BaPt2ZnGa in I-4m2, #119 was studied in r2SCAN meta-GGA (remark: metallic, and in good metals electrons carry most of the heat), where its bulk over shear modulus equals 3.85, its longitudinal sound speed equals 3.39 km/s, its transverse sound speed equals 1.49 km/s, its mean sound speed equals 1.68 km/s, its Debye temperature equals 181 K and its minimum lattice thermal conductivity equals 0.46 W/(m K).

Within r²SCAN+U, brandtite (Ca2Mn(AsO4)2·2H2O) is found to have a bulk over shear modulus of 2.03, a longitudinal sound speed of 5.93 km/s, a transverse sound speed of 3.24 km/s, a mean sound speed of 3.61 km/s, a Debye temperature of 485 K and a minimum lattice thermal conductivity of 1.4 W/(m K).

Within r²SCAN+rVV10, Pb4La2O7 in P-1, #2 is found to have a bulk over shear modulus of 1.93, a longitudinal sound speed of 2.65 km/s, a transverse sound speed of 1.47 km/s, a mean sound speed of 1.63 km/s, a Debye temperature of 181 K and a minimum lattice thermal conductivity of 0.43 W/(m K).

Within r2SCAN meta-GGA, YSc2Cu4Ge4 in Immm, #71 (remark: metallic, and in good metals electrons carry most of the heat) is found to have a bulk over shear modulus of 1.53, a longitudinal sound speed of 5.66 km/s, a transverse sound speed of 3.34 km/s, a mean sound speed of 3.70 km/s, a Debye temperature of 435 K and a minimum lattice thermal conductivity of 1.1 W/(m K).

3R-molybdenum sulfide selenide in R3m, #160 was studied in r²SCAN+rVV10, where its bulk over shear modulus equals 1.49, its longitudinal sound speed equals 4.16 km/s, its transverse sound speed equals 2.48 km/s, its mean sound speed equals 2.75 km/s, its Debye temperature equals 305 K and its minimum lattice thermal conductivity equals 0.71 W/(m K).

Au8Al3 in R-3c, #167 was studied in r2SCAN meta-GGA (remark: metallic, and in good metals electrons carry most of the heat), where its bulk over shear modulus equals 3.84, its longitudinal sound speed equals 3.60 km/s, its transverse sound speed equals 1.58 km/s, its mean sound speed equals 1.79 km/s, its Debye temperature equals 208 K and its minimum lattice thermal conductivity equals 0.58 W/(m K).

Within r2SCAN meta-GGA, Sc4SiTe3 in I4/mmm, #139 (remark: metallic, and in good metals electrons carry most of the heat) is found to have a bulk over shear modulus of 1.64, a longitudinal sound speed of 4.94 km/s, a transverse sound speed of 2.87 km/s, a mean sound speed of 3.18 km/s, a Debye temperature of 326 K and a minimum lattice thermal conductivity of 0.71 W/(m K).

ZnO in I4cm was studied in r2SCAN meta-GGA, where its bulk over shear modulus equals 3.78, its longitudinal sound speed equals 5.91 km/s, its transverse sound speed equals 2.61 km/s, its mean sound speed equals 2.95 km/s, its Debye temperature equals 371 K and its minimum lattice thermal conductivity equals 1.1 W/(m K). Experiment gives ZnO (P63mc) a longitudinal speed of sound of 6.4 km/s (300 K) and a transverse speed of sound of 2.84 km/s (293 K). Experiment gives ZnO (wurtzite, P63mc) a Debye temperature of 416 K (calorimetric, low-temperature limit).

Pd5AuTe in P4/mmm, #123 was studied in r2SCAN meta-GGA (remark: metallic, and in good metals electrons carry most of the heat), where its bulk over shear modulus equals 3.79, its longitudinal sound speed equals 4.13 km/s, its transverse sound speed equals 1.82 km/s, its mean sound speed equals 2.06 km/s, its Debye temperature equals 237 K and its minimum lattice thermal conductivity equals 0.65 W/(m K).

Within r2SCAN meta-GGA, LaY3Cu4 in P4/mmm, #123 (remark: metallic, and in good metals electrons carry most of the heat) is found to have a bulk over shear modulus of 2.19, a longitudinal sound speed of 4.20 km/s, a transverse sound speed of 2.23 km/s, a mean sound speed of 2.50 km/s, a Debye temperature of 267 K and a minimum lattice thermal conductivity of 0.62 W/(m K).

Within r²SCAN+rVV10, As2OS2 in P1, #1 is found to have a bulk over shear modulus of 1.50, a longitudinal sound speed of 3.17 km/s, a transverse sound speed of 1.88 km/s, a mean sound speed of 2.08 km/s, a Debye temperature of 226 K and a minimum lattice thermal conductivity of 0.51 W/(m K).

Within r2SCAN meta-GGA, SrAu2In2 in Pnma, #62 (remark: metallic, and in good metals electrons carry most of the heat) is found to have a bulk over shear modulus of 3.14, a longitudinal sound speed of 3.10 km/s, a transverse sound speed of 1.47 km/s, a mean sound speed of 1.65 km/s, a Debye temperature of 169 K and a minimum lattice thermal conductivity of 0.40 W/(m K).

Ca2YPd9 in P4/mmm, #123 was studied in r2SCAN meta-GGA (remark: metallic, and in good metals electrons carry most of the heat), where its bulk over shear modulus equals 3.02, its longitudinal sound speed equals 4.31 km/s, its transverse sound speed equals 2.06 km/s, its mean sound speed equals 2.32 km/s, its Debye temperature equals 268 K and its minimum lattice thermal conductivity equals 0.71 W/(m K).

Within r2SCAN meta-GGA, LuOs3B2 in P6/mmm, #191 (remark: metallic, and in good metals electrons carry most of the heat) is found to have a bulk over shear modulus of 2.06, a longitudinal sound speed of 5.33 km/s, a transverse sound speed of 2.89 km/s, a mean sound speed of 3.23 km/s, a Debye temperature of 408 K and a minimum lattice thermal conductivity of 1.1 W/(m K). Experiment gives LuOs3B2 (P6/mmm) a Debye temperature of 355 K (polycrystal, calorimetric, T^3 term of normal-state heat capacity).

Within r2SCAN meta-GGA, LaRh2Sn4 in Pnma (remark: metallic, and in good metals electrons carry most of the heat) is found to have a bulk over shear modulus of 2.12, a longitudinal sound speed of 4.27 km/s, a transverse sound speed of 2.30 km/s, a mean sound speed of 2.57 km/s, a Debye temperature of 274 K and a minimum lattice thermal conductivity of 0.63 W/(m K).

ThPd in Pnma, #62 was studied in r2SCAN meta-GGA (remark: metallic, and in good metals electrons carry most of the heat), where its bulk over shear modulus equals 5.73, its longitudinal sound speed equals 3.37 km/s, its transverse sound speed equals 1.27 km/s, its mean sound speed equals 1.44 km/s, its Debye temperature equals 148 K and its minimum lattice thermal conductivity equals 0.39 W/(m K).